First-principles data

formula  space group  theory  result  experiment
MgO<sub>4</sub>W  F-43m, #216  r²SCAN  ΔE<sub>f</sub> -2.55 eV/atom  MgO4W (P2/c): formation enthalpy = -1516 kJ/mol (298 K)
cubic BaO<sub>3</sub>Zr  -  GGA-PBEsol  average volume per atom 14.6 Å^3/atom  volume = 14.73 Å³/atom (diffraction)
GaPtZn  Pnma, #62  r²SCAN  shear elastic modulus 48 GPa; modulus of elasticity 130 GPa  -
rocksalt FRb  -  r²SCAN  magnetization M 0.00 Bohr magnetons per atom  -
Ga<sub>2</sub>HfS<sub>4</sub>  P3m1, #156  HSE06  calculated VBM–CBM gap 1.36 eV  -
Li<sub>3</sub>O<sub>4</sub>Ta  Pmn2<sub>1</sub>, #31  r²SCAN  ΔE<sub>f</sub> -2.67 eV/atom  -
Ba<sub>4</sub>OSb<sub>2</sub>  I4mm, #107  r²SCAN  ρ 5.23 g/cm³; energy above the convex hull of competing phases -75 meV atom⁻¹; cohesive energy (E<sub>coh</sub>) 4.09 eV/atom  -
ordered Na<sub>0.5</sub>Li<sub>0.5</sub>BiO<sub>3</sub>  R3, #146  HSE06  calculated VBM–CBM gap 1.62 eV  -